Calculated properties

We ran PBE+SOC on PtAg in I41/amd and found that its average DOS within approximately ±0.2 eV of the Fermi level is 0.610 states/eV per atom and its average vF is 2.819 10⁵ m/s.

We ran GGA-PBEsol on LaCu₂ in P6/mmm, No. 191 (+2.4% uniaxial strain along [0001]) and found that its average DOS within approximately ±0.2 eV of the Fermi level is 0.598 states/eV per atom, its average vF is 5.490 10⁵ m/s, its orientationally averaged unscreened plasma frequency is 5.212 eV, its unscreened plasma energy in the basal plane is 5.634 eV, its unscreened plasma frequency along c is 4.244 eV and its product of resistivity and electron mean free path, averaged over directions is 11.10 10⁻¹⁶ Ω m².

We ran GGA-PBEsol on antifluorite magnesium stannide (+1% biaxial strain in the (001) plane) and found that its average DOS within approximately ±0.2 eV of the Fermi level is 0.087 states/eV per atom, its total energy per atom referenced to zero strain is 1.282 meV/atom and its avg. in-plane stress (+ = tension) is 0.775 GPa.

When AuCd in P63/mmc (on the lattice of AuSn) is calculated with r²SCAN, the average DOS within approximately ±0.2 eV of the Fermi level is 0.260 states/eV per atom and the average vF is 11.43 10⁵ m/s.

We ran GGA-PBEsol on cubic titanium hydride (+2% biaxial strain in the (001) plane, other dimensions held) and found that its average DOS within approximately ±0.2 eV of the Fermi level is 0.572 states/eV per atom, its average vF is 1.915 10⁵ m/s, its orientationally averaged unscreened plasma frequency is 2.836 eV, its unscreened plasma energy in the basal plane is 2.878 eV, its unscreened plasma frequency along c is 2.750 eV and its product of resistivity and electron mean free path, averaged over directions is 11.83 10⁻¹⁶ Ω m².

We ran GGA-PBEsol on TaNbMo₂ in P4/mmm, No. 123 and found that its average DOS within approximately ±0.2 eV of the Fermi level is 0.606 states/eV per atom, its average vF is 6.985 10⁵ m/s, its G_VRH is 89.95 GPa, its aggregate Young's modulus Y (VRH) is 240.0 GPa, its C11 is 414.1 GPa and its C12 is 158.3 GPa.

When PdAg in P4/mmm, No. 123 (on the lattice of PdZn) is calculated with GGA-PBE (remark: doubtful), the average DOS within approximately ±0.2 eV of the Fermi level is 0.536 states/eV per atom.

When AuAgLi2 in Fm-3m is calculated with GGA-PBEsol, the average DOS within approximately ±0.2 eV of the Fermi level is 0.269 states/eV per atom, the average vF is 9.804 10⁵ m/s, the G_VRH is 15.82 GPa, the aggregate Young's modulus Y (VRH) is 43.68 GPa, the C11 is 63.96 GPa and the C12 is 59.20 GPa.

We ran PW91 on Nb₃CN in R3m, No. 160 and found that its average DOS within approximately ±0.2 eV of the Fermi level is 0.540 states/eV per atom.

We ran PW91 on GePdSi in P4/nmm and found that its average DOS within approximately ±0.2 eV of the Fermi level is 0.477 states/eV per atom.

When α-molybdenum diboride in P6/mmm, No. 191 is calculated with r²SCAN, the average DOS within approximately ±0.2 eV of the Fermi level is 0.470 states/eV per atom and the average vF is 6.771 10⁵ m/s.

We ran GGA-PBEsol on RuCoSi₂ in P4/mmm, No. 123 (on the lattice of RuCoAl2) and found that its average DOS within approximately ±0.2 eV of the Fermi level is 0.618 states/eV per atom, its average vF is 3.093 10⁵ m/s, its G_VRH is 57.83 GPa, its aggregate Young's modulus Y (VRH) is 156.4 GPa, its C11 is 303.2 GPa and its C12 is 120.2 GPa.

When AlB2-type TiB2 in P6/mmm (-4.5% biaxial strain in the (0001) plane, other dimensions held) is calculated with r²SCAN, the average DOS within approximately ±0.2 eV of the Fermi level is 0.108 states/eV per atom, the orientationally averaged unscreened plasma frequency is 4.211 eV, the unscreened plasma energy in the basal plane is 4.243 eV, the unscreened plasma frequency along c is 4.145 eV, the product of resistivity and electron mean free path, averaged over directions is 20.75 10⁻¹⁶ Ω m² and the ab-plane ρ × λ is 20.04 10⁻¹⁶ Ω m².

We ran GGA-PBEsol on AgPdSn₂ in P-3m1, No. 164 and found that its average DOS within approximately ±0.2 eV of the Fermi level is 0.350 states/eV per atom, its average vF is 9.898 10⁵ m/s, its G_VRH is 23.98 GPa, its aggregate Young's modulus Y (VRH) is 66.25 GPa, its C11 is 112.2 GPa and its C12 is 92.69 GPa.

In the lab, HfN (Fm-3m) shows a plasma energy of 8.01 eV (film, 295 K, Drude-Lorentz fit to published optical spectra). We ran r²SCAN on rock-salt HfN in Fm-3m (at 20 GPa) and found that its average DOS within approximately ±0.2 eV of the Fermi level is 0.277 states/eV per atom, its average vF is 11.81 10⁵ m/s, its orientationally averaged unscreened plasma frequency is 9.794 eV and its product of resistivity and electron mean free path, averaged over directions is 6.311 10⁻¹⁶ Ω m².

When B2 CoGa in Pm-3m, No. 221 (on the lattice of CoAl) is calculated with GGA-PBEsol, the average DOS within approximately ±0.2 eV of the Fermi level is 0.576 states/eV per atom, the average vF is 2.683 10⁵ m/s, the max. atomic spin moment ms is 0.000 Bohr magnetons, the orientationally averaged unscreened plasma frequency is 4.308 eV and the product of resistivity and electron mean free path, averaged over directions is 13.66 10⁻¹⁶ Ω m².

When TaGe in P6₃/mmc, No. 194 is calculated with GGA-PBEsol, the average DOS within approximately ±0.2 eV of the Fermi level is 0.847 states/eV per atom.

We ran r²SCAN on LaRh₂Ge₂ in I4/mmm, No. 139 and found that its average DOS within approximately ±0.2 eV of the Fermi level is 0.502 states/eV per atom.

We ran r²SCAN on TiRhIrAl in P4mm and found that its average DOS within approximately ±0.2 eV of the Fermi level is 0.718 states/eV per atom, its average vF is 3.293 10⁵ m/s, its orientationally averaged unscreened plasma frequency is 4.367 eV, its unscreened plasma energy in the basal plane is 5.136 eV, its unscreened plasma frequency along c is 2.108 eV and its product of resistivity and electron mean free path, averaged over directions is 10.60 10⁻¹⁶ Ω m².

When ZrIr₃ in P6₃/mmc, No. 194 is calculated with GGA-PBE, the average DOS within approximately ±0.2 eV of the Fermi level is 0.683 states/eV per atom.

We ran PBE+D3(BJ) on CrB-type calcium monosilicide in Cmcm, No. 63 and found that its average DOS within approximately ±0.2 eV of the Fermi level is 0.447 states/eV per atom and its average vF is 3.774 10⁵ m/s.

When CsCl-type ruthenium aluminide (at 2.5 GPa) is calculated with r²SCAN, the average DOS within approximately ±0.2 eV of the Fermi level is 0.746 states/eV per atom, the average vF is 5.879 10⁵ m/s, the orientationally averaged unscreened plasma frequency is 8.110 eV and the product of resistivity and electron mean free path, averaged over directions is 5.500 10⁻¹⁶ Ω m².

We ran r²SCAN on TaMoN2 in Pmm2 and found that its average DOS within approximately ±0.2 eV of the Fermi level is 0.375 states/eV per atom and its average vF is 4.540 10⁵ m/s.

We ran r²SCAN on GaInSb2 in C222 and found that its average DOS within approximately ±0.2 eV of the Fermi level is 0.365 states/eV per atom, its average vF is 11.15 10⁵ m/s, its orientationally averaged unscreened plasma frequency is 7.583 eV and its product of resistivity and electron mean free path, averaged over directions is 11.16 10⁻¹⁶ Ω m².